barium aluminum tantalate in Fm-3m, at 10 GPa by PBEsol => minimum optical phonon frequency ω_min at the Γ point (imaginary modes negative) 147.1 cm^-1, directionally averaged lattice thermal conductivity κL at 300 K 13.96 W/mK, isotropic average of the lattice thermal conductivity tensor at 300 K in the absence of isotopic disorder 14.04 W/mK
titanium monosilicide in Fm-3m by SCAN => density of states N(E) averaged over approximately EF ± 0.4 eV 0.303 states/eV per atom
BiInSb2Se6 in Imm2 by r2SCAN (remark: doubtful) => density of states N(E) averaged over approximately EF ± 0.2 eV 0.407 states/eV per atom
YTiMoIr2 in I-4m2 by PBEsol => basal-plane ρλ 11.52 10⁻¹⁶ Ω m², bulk resistivity × MFP, c direction 21.79 10⁻¹⁶ Ω m², ν (Hill average) 0.360, longitudinal acoustic velocity (polycrystalline average) 4.854 km s⁻¹, polycrystalline transverse sound velocity 2.273 km s⁻¹, Debye temperature from elastic constants 286.2 K
cubic BaF2 in Fm-3m by PET-MAD-S 1.6 (machine-learned potential) => mean atomic volume 20 Å³ per atom; vs measured: volume 19.86 Å³/atom (diffraction)
Sr2Fe2OSe2F2 in I4/mmm, at 8 GPa by PBEsol (remark: doubtful: two programs disagree under PBEsol) => magnetic moment per atom 0.6 μB per atom
Ag2ZnTiS3Te in Cm by MACE-MPA-0+D3(BJ) (machine-learned potential) => compression modulus 51 GPa
Ir4GeSi in P4/mmm, on the lattice of Ni4GeSi by r2SCAN+rVV10 => density of states N(E) averaged over approximately EF ± 0.2 eV 0.564 states/eV per atom
RbKNaSb in P63mc by BLYP => ΔHf -0.5 eV/atom
YAuSTe in R-3m by PET-OMAD-S (machine-learned potential) => compression modulus 66 GPa
ordered Ga0.5Al0.5N in R-3m, under +3% shear between [0001] and [1-100] by HSE06 => theoretical Eg^dir 4.003 eV
SrCu2O2 in I41/amd, uniaxial ε_[001] = +2%, ε⊥ = 0 by PBEsol (remark: without LO-TO splitting) => highest Γ-point phonon frequency 585 cm^-1
CoPt8 in I4/mmm, at 10 GPa by MEAM (force field) (remark: without LO-TO splitting) => highest Γ-point phonon frequency 201 cm^-1
Cu2GaAlSeS3 in P1 by r2SCAN => mean atomic volume 19 Å³ per atom
Ti4PAsBiSb in P2/m by PBEsol => ΔHf -0.7 eV/atom
ordered Ga0.4Al0.6N in R3m, at 6 GPa by PBEsol => mean atomic volume 11 Å³ per atom
BaAuAs in P63/mmc by PBEsol => mean atomic volume 27 Å³ per atom
MgZr3N in Pmmm, -3.6% uniaxial strain along [100], other dimensions held by HSE06 => density of states N(E) averaged over approximately EF ± 0.2 eV 0.422 states/eV per atom, strain energy Es 18.76 meV per atom, uniaxial tensile stress (negative in compression) -9.033 GPa
MgRhZn in Amm2, +1% biaxial strain parallel to (100) by r2SCAN => unit-cell parameter a 4.238 Å, b-axis lattice constant 3.125 Å, c lattice constant 13.38 Å, crystallographic density Dx 7.217 g/cm^3, mean nearest-neighbour distance 2.662 Å, minimum first-shell distance around Zn 2.654 Å
SrHN in I4mm by PBEsol => C13 25.26 GPa, C33 135.5 GPa, C44 8.35 GPa, ν (Hill average) 0.322
O1-nickel(IV) oxide in P-3m1, uniaxial ε_[1-100] = +1.6%, ε⊥ = 0 by r2SCAN+D3(BJ) => strain energy Es 2.999 meV per atom, uniaxial tensile stress (negative in compression) 6.096 GPa
CsSrIrH6 in F-43m by HSE06 => theoretical Eg^dir 4.261 eV
magnesium metasilicate in Ibam, under +1.12% shear between [001] and [010] by PBEsol (remark: without LO-TO splitting) => highest Γ-point phonon frequency 1093 cm^-1; vs measured: unstrained MgSiO3 (R-3): highest zone-centre phonon 802 cm⁻¹ (powder, 293 K, Raman spectroscopy)
fluorite-type chromium(IV) oxide in Fm-3m by WC => magnetic moment per atom 0.7 μB per atom; vs measured: CrO2 (P42/mnm): saturation moment per atom 0.69 μB (0 K)